First-principles data

Compound, Symmetry, System, Theory, Remark, Result, lab value
sarcopside-type Ni3(PO4)2, P21/c, -, r²SCAN+U and HSE06, -, static dielectric constant ε0 6.3, "static permittivity 6.23 (polycrystal, microwave resonance near 10 GHz)"
YBi3S6, P21/m, -, r²SCAN+rVV10, without LO-TO splitting, highest Γ-point phonon frequency 318 cm^-1, -
CoSnO3, R3c, at 300 K, r²SCAN+U, -, frequency at 50% cumulative lattice thermal conductivity 68 cm^-1; frequency at 90% cumulative lattice thermal conductivity 188 cm^-1, -
FeScIn2O6, "R3, rhombohedral", -, r²SCAN+U, -, max. phonon frequency 654 cm^-1; frequency of the highest longitudinal optical (LO) mode at the Γ point 643 cm^-1; average phonon frequency 342 cm^-1; Debye temperature from the mean lattice vibrational frequency 655 K; largest gap in the phonon spectrum 20 cm^-1; zero-point energy (ZPE) 63.5 meV per atom, -